Calculated properties

Boltzmann equation in r2SCAN gives LaSmCu2O4 (No. 166) (temperature: 300) a directionally averaged lattice contribution to the thermal conductivity at room temperature (DFT, r2SCAN) of 8.5 W/m-K, a lowest directional κ_L at room temperature (r2SCAN, phonon BTE) of 7.31 W/m-K, a r2SCAN Boltzmann-transport lattice thermal conductivity anisotropy (highest/lowest direction) at room temperature of 1.50, an average relative linewidth ⟨Γ/ω⟩ at room temperature from the r2SCAN phonon Boltzmann equation of 3.38 % and a Wigner coherence term as a fraction of the total lattice thermal conductivity at room temperature (r2SCAN, Boltzmann transport) of 2.41 %.
Boltzmann equation in r2SCAN predicts that Mg2W3O8 (P63mc) (temperature: 300) has a directionally averaged lattice contribution to the thermal conductivity at room temperature (DFT, r2SCAN) of 19.8 W/m-K, a lowest directional κ_L at room temperature (r2SCAN, phonon BTE) of 11.34 W/m-K, a r2SCAN Boltzmann-transport lattice thermal conductivity anisotropy (highest/lowest direction) at room temperature of 2.11, an average relative linewidth ⟨Γ/ω⟩ at room temperature from the r2SCAN phonon Boltzmann equation of 0.72 % and a Wigner coherence term as a fraction of the total lattice thermal conductivity at room temperature (r2SCAN, Boltzmann transport) of 1.28 %.
Boltzmann equation in r2SCAN gives TaBO4 (I41/amd) (temperature: 300) a directionally averaged lattice contribution to the thermal conductivity at room temperature (DFT, r2SCAN) of 46.1 W/m-K, a lowest directional κ_L at room temperature (r2SCAN, phonon BTE) of 43.13 W/m-K, a r2SCAN Boltzmann-transport lattice thermal conductivity anisotropy (highest/lowest direction) at room temperature of 1.21, an average relative linewidth ⟨Γ/ω⟩ at room temperature from the r2SCAN phonon Boltzmann equation of 0.65 % and a Wigner coherence term as a fraction of the total lattice thermal conductivity at room temperature (r2SCAN, Boltzmann transport) of 0.99 %.
Boltzmann equation in r2SCAN gives Si3N4 (No. 143) (temperature: 300) a directionally averaged lattice contribution to the thermal conductivity at room temperature (DFT, r2SCAN) of 121.4 W/m-K, a lowest directional κ_L at room temperature (r2SCAN, phonon BTE) of 114.88 W/m-K, a r2SCAN Boltzmann-transport lattice thermal conductivity anisotropy (highest/lowest direction) at room temperature of 1.17, an average relative linewidth ⟨Γ/ω⟩ at room temperature from the r2SCAN phonon Boltzmann equation of 0.18 % and a Wigner coherence term as a fraction of the total lattice thermal conductivity at room temperature (r2SCAN, Boltzmann transport) of 0.32 %. When Si3N4 (phase not stated) is measured, the thermal conductivity is 30 W/(m K) (dense ceramic).
Boltzmann equation in r2SCAN predicts that Fe2OsTe6 (No. 162) (temperature: 300) has a directionally averaged lattice contribution to the thermal conductivity at room temperature (DFT, r2SCAN) of 10.7 W/m-K, a lowest directional κ_L at room temperature (r2SCAN, phonon BTE) of 9.95 W/m-K, a r2SCAN Boltzmann-transport lattice thermal conductivity anisotropy (highest/lowest direction) at room temperature of 1.22, an average relative linewidth ⟨Γ/ω⟩ at room temperature from the r2SCAN phonon Boltzmann equation of 0.36 % and a Wigner coherence term as a fraction of the total lattice thermal conductivity at room temperature (r2SCAN, Boltzmann transport) of 1.06 %.
Boltzmann equation in r2SCAN predicts that K10Zn4Ge4Se3S14 (No. 119) (temperature: 300) has a directionally averaged lattice contribution to the thermal conductivity at room temperature (DFT, r2SCAN) of 0.38 W/m-K, a lowest directional κ_L at room temperature (r2SCAN, phonon BTE) of 0.37 W/m-K, a r2SCAN Boltzmann-transport lattice thermal conductivity anisotropy (highest/lowest direction) at room temperature of 1.06, an average relative linewidth ⟨Γ/ω⟩ at room temperature from the r2SCAN phonon Boltzmann equation of 7.44 % and a Wigner coherence term as a fraction of the total lattice thermal conductivity at room temperature (r2SCAN, Boltzmann transport) of 68.24 %.
Boltzmann equation in r2SCAN gives YBiTeO6 (P212121) (temperature: 300) a directionally averaged lattice contribution to the thermal conductivity at room temperature (DFT, r2SCAN) of 1.7 W/m-K, a lowest directional κ_L at room temperature (r2SCAN, phonon BTE) of 1.28 W/m-K, a r2SCAN Boltzmann-transport lattice thermal conductivity anisotropy (highest/lowest direction) at room temperature of 1.59, a mean relative phonon linewidth at room temperature (r2SCAN) of 2.6 % and a Wigner coherence term as a fraction of the total lattice thermal conductivity at room temperature (r2SCAN, Boltzmann transport) of 21.54 %.
Boltzmann equation in r2SCAN gives rhombohedral LaAlO3 (No. 167) (temperature: 300) a directionally averaged lattice contribution to the thermal conductivity at room temperature (DFT, r2SCAN) of 10.2 W/m-K, a lowest directional κ_L at room temperature (r2SCAN, phonon BTE) of 9.51 W/m-K, a r2SCAN Boltzmann-transport lattice thermal conductivity anisotropy (highest/lowest direction) at room temperature of 1.21, an average relative linewidth ⟨Γ/ω⟩ at room temperature from the r2SCAN phonon Boltzmann equation of 2.06 % and a Wigner coherence term as a fraction of the total lattice thermal conductivity at room temperature (r2SCAN, Boltzmann transport) of 7.35 %. Experiment gives it a thermal conductivity of 11.5 W/(m K) (295 K, dc heated bar).
Boltzmann equation in r2SCAN gives KNbO2 (No. 194) (temperature: 300) a directionally averaged lattice contribution to the thermal conductivity at room temperature (DFT, r2SCAN) of 27.4 W/m-K, a lowest directional κ_L at room temperature (r2SCAN, phonon BTE) of 10.12 W/m-K, a r2SCAN Boltzmann-transport lattice thermal conductivity anisotropy (highest/lowest direction) at room temperature of 3.56, an average relative linewidth ⟨Γ/ω⟩ at room temperature from the r2SCAN phonon Boltzmann equation of 0.68 % and a Wigner coherence term as a fraction of the total lattice thermal conductivity at room temperature (r2SCAN, Boltzmann transport) of 0.35 %.
Boltzmann equation in r2SCAN gives PtBe5 (No. 216) (temperature: 300) a directionally averaged lattice contribution to the thermal conductivity at room temperature (DFT, r2SCAN) of 20.34 W/m-K, a lowest directional κ_L at room temperature (r2SCAN, phonon BTE) of 20.34 W/m-K, a r2SCAN Boltzmann-transport lattice thermal conductivity anisotropy (highest/lowest direction) at room temperature of 1.00, a mean relative phonon linewidth at room temperature (r2SCAN) of 0.7 % and a Wigner coherence term as a fraction of the total lattice thermal conductivity at room temperature (r2SCAN, Boltzmann transport) of 1.63 %.
Boltzmann equation in r2SCAN predicts that ZrAuTl (No. 216) (temperature: 300) has a directionally averaged lattice contribution to the thermal conductivity at room temperature (DFT, r2SCAN) of 8.94 W/m-K, a lowest directional κ_L at room temperature (r2SCAN, phonon BTE) of 8.94 W/m-K, a r2SCAN Boltzmann-transport lattice thermal conductivity anisotropy (highest/lowest direction) at room temperature of 1.00, an average relative linewidth ⟨Γ/ω⟩ at room temperature from the r2SCAN phonon Boltzmann equation of 1.10 % and a Wigner coherence term as a fraction of the total lattice thermal conductivity at room temperature (r2SCAN, Boltzmann transport) of 1.00 %.
Boltzmann equation in r2SCAN predicts that ZnPt4S5 (No. 119) (temperature: 300) has a directionally averaged lattice contribution to the thermal conductivity at room temperature (DFT, r2SCAN) of 37.0 W/m-K, a lowest directional κ_L at room temperature (r2SCAN, phonon BTE) of 19.57 W/m-K, a r2SCAN Boltzmann-transport lattice thermal conductivity anisotropy (highest/lowest direction) at room temperature of 2.34, an average relative linewidth ⟨Γ/ω⟩ at room temperature from the r2SCAN phonon Boltzmann equation of 0.30 % and a Wigner coherence term as a fraction of the total lattice thermal conductivity at room temperature (r2SCAN, Boltzmann transport) of 0.00 %.
Boltzmann equation in r2SCAN gives CuAu-ordered GaAlN2 (temperature: 300) a directionally averaged lattice contribution to the thermal conductivity at room temperature (DFT, r2SCAN) of 145.1 W/m-K, a lowest directional κ_L at room temperature (r2SCAN, phonon BTE) of 118.53 W/m-K, a r2SCAN Boltzmann-transport lattice thermal conductivity anisotropy (highest/lowest direction) at room temperature of 1.34, an average relative linewidth ⟨Γ/ω⟩ at room temperature from the r2SCAN phonon Boltzmann equation of 0.30 % and a Wigner coherence term as a fraction of the total lattice thermal conductivity at room temperature (r2SCAN, Boltzmann transport) of 0.00 %.
Boltzmann equation in r2SCAN gives CdGa4ON4 (No. 156) (temperature: 300) a directionally averaged lattice contribution to the thermal conductivity at room temperature (DFT, r2SCAN) of 50.7 W/m-K, a lowest directional κ_L at room temperature (r2SCAN, phonon BTE) of 17.71 W/m-K, a r2SCAN Boltzmann-transport lattice thermal conductivity anisotropy (highest/lowest direction) at room temperature of 3.80, an average relative linewidth ⟨Γ/ω⟩ at room temperature from the r2SCAN phonon Boltzmann equation of 0.34 % and a Wigner coherence term as a fraction of the total lattice thermal conductivity at room temperature (r2SCAN, Boltzmann transport) of 0.31 %.
Boltzmann equation in r2SCAN gives YOF (No. 15) (temperature: 300) a directionally averaged lattice contribution to the thermal conductivity at room temperature (DFT, r2SCAN) of 2.23 W/m-K, a lowest directional κ_L at room temperature (r2SCAN, phonon BTE) of 2.16 W/m-K, a r2SCAN Boltzmann-transport lattice thermal conductivity anisotropy (highest/lowest direction) at room temperature of 1.08, a mean relative phonon linewidth at room temperature (r2SCAN) of 3.6 % and a Wigner coherence term as a fraction of the total lattice thermal conductivity at room temperature (r2SCAN, Boltzmann transport) of 38.00 %.
Boltzmann equation in r2SCAN gives Cs8Ta6O19 (No. 87) (temperature: 300) a directionally averaged lattice contribution to the thermal conductivity at room temperature (DFT, r2SCAN) of 0.51 W/m-K, a lowest directional κ_L at room temperature (r2SCAN, phonon BTE) of 0.50 W/m-K, a r2SCAN Boltzmann-transport lattice thermal conductivity anisotropy (highest/lowest direction) at room temperature of 1.08, an average relative linewidth ⟨Γ/ω⟩ at room temperature from the r2SCAN phonon Boltzmann equation of 3.20 % and a Wigner coherence term as a fraction of the total lattice thermal conductivity at room temperature (r2SCAN, Boltzmann transport) of 31.00 %.